Calculated properties

| Crystal | Symmetry | Case | measured | Method | Remark | Result |
|---|---|---|---|---|---|---|
| F2 Pd1 S6 | C2/m, #12 | - | - | rVV10 | without LO-TO splitting | ω$_{max}$(Γ) 501 cm⁻¹ |
| Ag3 K3 P2 | R$\bar{3}$m, #166 | - | - | PBEsol+D3(BJ) | - | atomic volume 23.9 Å³/atom |
| O4 Si1 Ti1 | I$\bar{4}$, #82 | +2% biaxial strain in the (001) plane | - | GGA-PBEsol | - | computed bandgap 3.94 eV |
| La1 Pd1 Pt4 | F$\bar{4}$3m, #216 | - | - | r²SCAN | - | atomic volume 18.2 Å³/atom |
| Rh1 Ti3 | Fm$\bar{3}$m, #225 | - | - | HSEsol | not the ground state | atomic volume 15.3 Å³/atom |
| Ag8 Al1 | I4/mmm, #139 | - | - | r²SCAN | - | E$_f$ -0.02 eV per atom |
| Ga2 P1 Sb1 | R3m, #160 | -1.2% biaxial strain in the (0001) plane | - | MACE-MPA-0 (machine-learned potential) | - | energy difference ΔE with respect to the unstrained lattice 2.647 meV/atom; mean in-plane normal stress in the tension-positive convention -1.420 GPa |
| Au1 Ba1 Ge2 In1 | I4mm, #107 | - | - | GGA-PBEsol | - | D(E) averaged from about 0.2 eV below to about 0.2 eV above E$_F$ 0.365 states/eV per atom; polycrystalline shear modulus in the Voigt-Reuss-Hill approximation 28.29 GPa; Young's modulus (Voigt–Reuss–Hill average) 74.24 GPa; stiffness matrix element C11 98.77 GPa; stiffness matrix element C12 51.14 GPa; stiffness matrix element C13 49.66 GPa |
| Au2 In1 Y3 | P4/mmm, #123 | -2% biaxial strain in the (100) plane | - | r²SCAN | - | D(E) averaged from about 0.2 eV below to about 0.2 eV above E$_F$ 0.571 states/eV per atom; energy difference ΔE with respect to the unstrained lattice 6.220 meV/atom; mean in-plane normal stress in the tension-positive convention -2.059 GPa |
| Pt1 S6 Sn1 Ti1 | R3, #146 | +1.2% biaxial strain in the (0001) plane | - | HSE06+D3(BJ) | - | atomic volume 19.8 Å³/atom |
| La2 Ni1 Zn1 | Amm2, #38 | - | - | GGA-PBEsol | - | longest Ni–neighbour distance in the first coordination sphere 3.125 Å |
| γ-Ge$_3$N$_4$ | Fd$\bar{3}$m, #227 | - | refractive index = 2.4 (Brillouin scattering combined with laser ultrasonics) | r²SCAN | - | average electronic part of the relative permittivity 6.312; long-wavelength index of refraction (isotropic average) 2.512; birefringence (n$_e$ − n$_o$) 0.000 |